InNa₃Se₂ (Pmmm), P = 0.5 GPa; r²SCAN; unit cell dimension a: 4.082 Å; unit-cell edge length c: 8.348 Å; maximum first-shell bond length around selenium: 2.966 Å
low cristobalite (SiO₂), -2% strain applied along the [110] axis; GGA-PBE; unit cell dimension a: 5.045 Å; unit-cell edge length c: 7.096 Å; volumetric mass density: 2.210 g/cm3; mean nearest-neighbor separation: 1.625 Å; minimum distance from O to its nearest neighbors: 1.625 Å; maximum first-shell bond length around oxygen: 1.625 Å [lab value: unstrained SiO2 (cristobalite, P41212): density 2.26 g/cm³ (X-ray density, phase in fly ash sintered at 1200 C, X-ray diffraction); unstrained SiO2 (low cristobalite, P41212): a = 4.973, c = 6.927 Å (from used silica brick, X-ray diffraction)]
WC-type CrC, ε_biax = -3% in the (0001) plane; GGA-PBEsol; unit cell dimension a: 2.592 Å; unit-cell edge length c: 2.644 Å; volumetric mass density: 6.908 g/cm3; mean nearest-neighbor separation: 1.997 Å; minimum distance from Cr to its nearest neighbors: 1.997 Å; maximum first-shell bond length around chromium: 1.997 Å
Cd₅S₃SeTe (Imm2); GGA-PBE; unit cell dimension a: 4.339 Å; cell length b: 4.340 Å; unit-cell edge length c: 30.47 Å; volumetric mass density: 5.006 g/cm3; mean nearest-neighbor separation: 2.623 Å; minimum distance from S to its nearest neighbors: 2.588 Å
ordered Hf₀.₅Ti₀.₅Si₂ (F222), -1% strain applied along the [001] axis; GGA-PBE; unit cell dimension a: 4.953 Å; cell length b: 8.477 Å; unit-cell edge length c: 8.664 Å; volumetric mass density: 6.184 g/cm3; mean nearest-neighbor separation: 2.578 Å; minimum distance from Si to its nearest neighbors: 2.560 Å
WTiRu2O8 (P2/m), +0.75% uniaxial strain along [001]; r²SCAN; unit cell dimension a: 4.724 Å; cell length b: 2.860 Å; unit-cell edge length c: 9.559 Å; volumetric mass density: 7.224 g/cm3; mean nearest-neighbor separation: 1.945 Å; minimum distance from Ti to its nearest neighbors: 1.928 Å
Pd₂Ni₂SiGe₃ (Pm), ε_biax = +1% in the (001) plane; GGA-PBEsol; unit cell dimension a: 5.531 Å; cell length b: 3.493 Å; unit-cell edge length c: 5.913 Å; volumetric mass density: 8.376 g/cm3; mean nearest-neighbor separation: 2.379 Å; minimum distance from Pd to its nearest neighbors: 2.378 Å
ZnSnO₂ (P4mm), P = 1.5 GPa; rev-vdW-DF2; unit cell dimension a: 3.867 Å; unit-cell edge length c: 4.314 Å; volumetric mass density: 5.562 g/cm3; mean nearest-neighbor separation: 2.068 Å; minimum distance from Zn to its nearest neighbors: 2.014 Å; maximum first-shell bond length around zinc: 2.014 Å
CaZrSi₂ (Amm2), ε_biax = -1% in the (001) plane; GGA-PBEsol; unit cell dimension a: 3.686 Å; cell length b: 4.010 Å; unit-cell edge length c: 10.38 Å; volumetric mass density: 4.056 g/cm3; mean nearest-neighbor separation: 2.608 Å; minimum distance from Zr to its nearest neighbors: 2.778 Å
V₃InGa₂ (Pbcm); GGA-PBE; unit cell dimension a: 8.732 Å; cell length b: 8.199 Å; unit-cell edge length c: 5.240 Å
ordered ZrAs₁.₂₅P₀.₇₅ (Pm); LDA; unit cell dimension a: 6.614 Å; cell length b: 3.583 Å; unit-cell edge length c: 8.882 Å; volumetric mass density: 6.568 g/cm3; mean nearest-neighbor separation: 2.644 Å; angle between the a and c axes of the conventional cell: 90.28 degrees
HfSiC₂ (R3m), ε_biax = +3% in the (0001) plane; GGA-PBEsol; unit cell dimension a: 3.381 Å; unit-cell edge length c: 65.52 Å; volumetric mass density: 7.085 g/cm3; mean nearest-neighbor separation: 1.987 Å; minimum distance from Hf to its nearest neighbors: 2.104 Å; maximum first-shell bond length around hafnium: 2.202 Å
AlAsO4 (P3121), +2% biaxial strain in the (0001) plane; GGA-PBE; unit cell dimension a: 5.240 Å; unit-cell edge length c: 11.38 Å; volumetric mass density: 3.055 g/cm3; mean nearest-neighbor separation: 1.721 Å; minimum distance from As to its nearest neighbors: 1.708 Å; maximum first-shell bond length around arsenic: 1.712 Å [lab value: unstrained AlAsO4 (P3121): a = 5.03, c = 11.234 Å (diffraction); unstrained AlAsO4 (trigonal, P3121): density 3.36 g/cm³ (293 K, X-ray density)]
TiSn₃Se₈ (C2/m); r2SCAN+D3(BJ); unit cell dimension a: 25.29 Å; cell length b: 3.762 Å; unit-cell edge length c: 6.587 Å; volumetric mass density: 5.671 g/cm3; mean nearest-neighbor separation: 2.655 Å; angle between the a and c axes of the conventional cell: 104.6 degrees
CsCl-type MnHg (Pm-3m), -3% biaxial strain in the (111) plane; GGA-PBE; unit cell dimension a: 3.268 Å; volumetric mass density: 12.18 g/cm3; mean nearest-neighbor separation: 2.797 Å; minimum distance from Mn to its nearest neighbors: 2.797 Å; maximum first-shell bond length around manganese: 2.928 Å; lattice strain perpendicular to the (111) planes: 2.168 % [lab value: unstrained MnHg (α, CsCl type, Pm-3m): a = 3.318 Å]
BiVBr6, sheet; GGA-PBE; unit cell dimension a: 7.038 Å; mean nearest-neighbor separation: 2.602 Å; z_max − z_min of the atomic positions: 3.027 Å; minimum distance from Bi to its nearest neighbors: 2.884 Å; maximum first-shell bond length around bismuth: 2.884 Å
RuNiGe4 (R-3m); GGA-PBEsol; unit cell dimension a: 4.053 Å; unit-cell edge length c: 20.12 Å; volumetric mass density: 7.835 g/cm3; mean nearest-neighbor separation: 2.467 Å; minimum distance from Ni to its nearest neighbors: 2.445 Å; maximum first-shell bond length around nickel: 2.477 Å
WMn (P4/mmm); GGA-PBEsol; unit cell dimension a: 2.984 Å; unit-cell edge length c: 2.956 Å; volumetric mass density: 15.06 g/cm3; mean nearest-neighbor separation: 2.576 Å
R8 Ge, ε_biax = +2% in the (0001) plane; GGA-PBE; unit cell dimension a: 10.22 Å; unit-cell edge length c: 5.900 Å; volumetric mass density: 5.422 g/cm3; mean nearest-neighbor separation: 2.529 Å; minimum distance from Ge to its nearest neighbors: 2.516 Å; maximum first-shell bond length around germanium: 2.576 Å [lab value: unstrained Ge (Fd-3m): density 5.323 g/cm³ (at STP)]
NbSiC₂ (R3m); GGA-PBE; unit cell dimension a: 3.206 Å; unit-cell edge length c: 16.71 Å; volumetric mass density: 4.855 g/cm3; mean nearest-neighbor separation: 1.967 Å
BiTe₃ (R3m); GGA-PBEsol; unit cell dimension a: 4.183 Å; unit-cell edge length c: 24.93 Å; volumetric mass density: 7.804 g/cm3; mean nearest-neighbor separation: 3.157 Å
TaNbW₂S₈ (Pmm2), ε_biax = +3% in the (010) plane; PBE+D3(BJ); unit cell dimension a: 3.328 Å; cell length b: 11.88 Å; unit-cell edge length c: 5.776 Å; volumetric mass density: 6.531 g/cm3; mean nearest-neighbor separation: 2.438 Å; minimum distance from Nb to its nearest neighbors: 2.466 Å
MgAgZn₂ (Fm3̄m), P = 12 GPa; GGA-PBEsol; unit cell dimension a: 6.088 Å; volumetric mass density: 7.738 g/cm3; mean nearest-neighbor separation: 2.636 Å; minimum distance from Zn to its nearest neighbors: 2.636 Å; maximum first-shell bond length around zinc: 2.636 Å; ΔV/V_0: -10.52 %
Al₃PAs₂ (I4̄m2); GGA-PBE; unit cell dimension a: 4.002 Å; unit-cell edge length c: 16.98 Å; volumetric mass density: 3.197 g/cm3; mean nearest-neighbor separation: 2.441 Å
ordered ZrBr₂.₅Cl₁.₅ (P1), ε_biax = +2.4% in the (010) plane; PBE+D3(BJ); unit cell dimension a: 6.522 Å; cell length b: 6.479 Å; unit-cell edge length c: 7.948 Å; volumetric mass density: 3.569 g/cm3; mean nearest-neighbor separation: 2.495 Å; minimum distance from Cl to its nearest neighbors: 2.332 Å
Hf5CN4 (R-3m); GGA-PBE; unit cell dimension a: 3.227 Å; unit-cell edge length c: 39.41 Å; volumetric mass density: 13.46 g/cm3; mean nearest-neighbor separation: 2.268 Å
HfV₄C₃ (P6₃/mmc), P = 5 GPa; r²SCAN; unit cell dimension a: 2.922 Å; unit-cell edge length c: 23.67 Å; volumetric mass density: 7.937 g/cm3; mean nearest-neighbor separation: 2.140 Å; minimum distance from C to its nearest neighbors: 1.992 Å; maximum first-shell bond length around carbon: 2.081 Å
CoNi3Si8 (Pmmm), +1.2% uniaxial strain along [001]; GGA-PBEsol; unit cell dimension a: 3.793 Å; cell length b: 5.301 Å; unit-cell edge length c: 7.675 Å; volumetric mass density: 4.947 g/cm3; mean nearest-neighbor separation: 2.309 Å; minimum distance from Ni to its nearest neighbors: 2.315 Å
Cd₂AlIn₃O₈ (R3̄m); GGA-PBE; unit cell dimension a: 6.506 Å; unit-cell edge length c: 15.51 Å; volumetric mass density: 6.348 g/cm3; mean nearest-neighbor separation: 2.086 Å; minimum distance from O to its nearest neighbors: 1.998 Å; maximum first-shell bond length around oxygen: 2.240 Å
ZnIn₂P₂I₂ (R3m); rVV10; unit cell dimension a: 4.166 Å; unit-cell edge length c: 86.74 Å; volumetric mass density: 4.668 g/cm3; mean nearest-neighbor separation: 2.688 Å
ordered Ba₀.₅Sr₀.₅Si₂ (I4̄m2), ε_biax = +0.75% in the (001) plane; GGA-PBEsol; unit cell dimension a: 4.531 Å; unit-cell edge length c: 13.88 Å; volumetric mass density: 3.930 g/cm3; mean nearest-neighbor separation: 2.636 Å; minimum distance from Si to its nearest neighbors: 2.311 Å; maximum first-shell bond length around silicon: 2.532 Å
BiVO₄ (P4/nbm), ε_biax = +2% in the (001) plane; GGA-PBEsol; unit cell dimension a: 5.698 Å; unit-cell edge length c: 4.703 Å; volumetric mass density: 7.047 g/cm3; mean nearest-neighbor separation: 1.854 Å; minimum distance from O to its nearest neighbors: 1.731 Å; maximum first-shell bond length around oxygen: 1.731 Å [lab value: unstrained BiVO4 (pucherite, Pbcn): density 6.57 g/cm³]